First-principles data

GeSi$_2$C$_2$Sn (Cm), ε_[001] = -2%, uniaxial | GGA-PBEsol | cell length a: 11.42 Å | lattice parameter b: 3.469 Å | c-axis lattice parameter: 4.962 Å | mass per unit volume: 5.023 g/cc | average distance from each atom to its closest neighbor: 2.015 Å | distance from silicon to the closest atom in its first coordination shell: 1.885 Å
orthorhombic ScLaO$_3$ (Pnma), ε_[001] = -1.5%, uniaxial | GGA-PBEsol | cell length a: 5.796 Å | lattice parameter b: 8.075 Å | c-axis lattice parameter: 5.554 Å | mass per unit volume: 5.923 g/cc | average distance from each atom to its closest neighbor: 2.138 Å | distance from lanthanum to the closest atom in its first coordination shell: 2.357 Å [experiment: ScLaO3 (Pnma): a = 5.794, b = 8.095, c = 5.678 Å (295 K, on the paper's own axes); unstrained ScLaO3 (perovskite, Pnma): density 5.786 g/cm³ (from unit-cell volume)]
Ge$_3$Sb$_2$S$_3$Te$_3$ (Cm), biaxially strained by +1.5% in the (100) plane | r²SCAN | cell length a: 12.96 Å | lattice parameter b: 5.977 Å | c-axis lattice parameter: 9.035 Å | mass per unit volume: 4.890 g/cc | average distance from each atom to its closest neighbor: 2.550 Å | distance from tellurium to the closest atom in its first coordination shell: 2.717 Å
NiMn2SnO6 (R3), +1.5% biaxial strain in the (0001) plane | GGA-PBE | cell length a: 5.262 Å | c-axis lattice parameter: 13.73 Å | mass per unit volume: 5.802 g/cc | average distance from each atom to its closest neighbor: 2.009 Å | distance from oxygen to the closest atom in its first coordination shell: 1.965 Å | longest O–neighbour distance in the first coordination sphere: 2.195 Å
LuScO$_3$ (P3m1), ε_[1$\bar{1}$00] = -1%, uniaxial | GGA-PBEsol | cell length a: 3.435 Å | c-axis lattice parameter: 5.595 Å | mass per unit volume: 7.705 g/cc | average distance from each atom to its closest neighbor: 2.130 Å | distance from scandium to the closest atom in its first coordination shell: 2.042 Å | longest Sc–neighbour distance in the first coordination sphere: 2.100 Å
TiZrHfN$_3$ (P3m1) | GGA-PBEsol | cell length a: 3.136 Å | c-axis lattice parameter: 7.639 Å | mass per unit volume: 9.177 g/cc | average distance from each atom to its closest neighbor: 2.191 Å | distance from hafnium to the closest atom in its first coordination shell: 2.213 Å | longest Hf–neighbour distance in the first coordination sphere: 2.219 Å
BiLaBaCl$_8$ (C2), ε_[010] = +2%, uniaxial | GGA-PBEsol | cell length a: 8.557 Å | lattice parameter b: 12.85 Å | c-axis lattice parameter: 5.331 Å | mass per unit volume: 4.478 g/cc | average distance from each atom to its closest neighbor: 2.865 Å | distance from lanthanum to the closest atom in its first coordination shell: 2.834 Å
VNb$_3$C$_3$Si (P3m1), ε_[1$\bar{1}$00] = -3%, uniaxial | r²SCAN | cell length a: 3.071 Å | c-axis lattice parameter: 22.80 Å | mass per unit volume: 6.894 g/cc | average distance from each atom to its closest neighbor: 2.196 Å | distance from carbon to the closest atom in its first coordination shell: 2.009 Å | longest C–neighbour distance in the first coordination sphere: 2.248 Å
anti-Ruddlesden-Popper Ca$_4$Sb$_2$O (I4/mmm), biaxially strained by +1.6% in the (001) plane | GGA-PBEsol | cell length a: 4.723 Å | c-axis lattice parameter: 15.99 Å | mass per unit volume: 3.909 g/cc | average distance from each atom to its closest neighbor: 2.660 Å | distance from antimony to the closest atom in its first coordination shell: 3.151 Å | longest Sb–neighbour distance in the first coordination sphere: 3.363 Å [experiment: unstrained Ca4Sb2O (I4/mmm): a = 4.677 Å]
Ni$_5$PtCoFe (P4/mmm) | GGA-PBE | cell length a: 3.602 Å | c-axis lattice parameter: 7.198 Å | mass per unit volume: 10.73 g/cc | average distance from each atom to its closest neighbor: 2.512 Å | distance from nickel to the closest atom in its first coordination shell: 2.500 Å | longest Ni–neighbour distance in the first coordination sphere: 2.593 Å
Ti2Ta2NbVC6 (Amm2), -3% uniaxial strain along [001] | r²SCAN | cell length a: 4.408 Å | lattice parameter b: 4.420 Å | c-axis lattice parameter: 12.75 Å | mass per unit volume: 9.007 g/cc | average distance from each atom to its closest neighbor: 2.089 Å | distance from tantalum to the closest atom in its first coordination shell: 2.114 Å
Ga$_2$Hg$_2$Mn (Fmmm), biaxially strained by -1.2% in the (001) plane | GGA-PBEsol (remark: not the ground state) | cell length a: 5.831 Å | lattice parameter b: 7.461 Å | c-axis lattice parameter: 8.936 Å | mass per unit volume: 10.18 g/cc | average distance from each atom to its closest neighbor: 2.487 Å | distance from mercury to the closest atom in its first coordination shell: 2.668 Å
SnPbAl$_{12}$ (P4/mmm), at a pressure of 6 GPa | GGA-PBE | cell length a: 5.905 Å | c-axis lattice parameter: 11.81 Å | mass per unit volume: 2.619 g/cc | average distance from each atom to its closest neighbor: 2.608 Å | mean Al-site bond distance (CN = 5): 2.492 Å
ZrN (P6$_3$/mmc), ε_[0001] = -0.5%, uniaxial | GGA-PBEsol | cell length a: 3.173 Å | c-axis lattice parameter: 5.620 Å | mass per unit volume: 7.133 g/cc | average distance from each atom to its closest neighbor: 2.309 Å | distance from nitrogen to the closest atom in its first coordination shell: 2.309 Å | longest N–neighbour distance in the first coordination sphere: 2.309 Å [experiment: unstrained ZrN (fcc, Fm-3m): density 7.09 g/cm³]
Li4ScMn3O8 (C2/m) | PBE+U | cell length a: 10.23 Å | lattice parameter b: 6.162 Å | c-axis lattice parameter: 6.113 Å | conventional unit cell angle β: 126.3 deg
Ti$_6$BSi$_2$ (P$\bar{6}$2m), biaxially strained by +2% in the (0001) plane | GGA-PBE | cell length a: 6.924 Å | c-axis lattice parameter: 3.263 Å | mass per unit volume: 4.342 g/cc | average distance from each atom to its closest neighbor: 2.517 Å | distance from boron to the closest atom in its first coordination shell: 2.323 Å | longest B–neighbour distance in the first coordination sphere: 2.323 Å [experiment: unstrained Ti6BSi2 (P-62m): a = 6.801, c = 3.338 Å (diffraction)]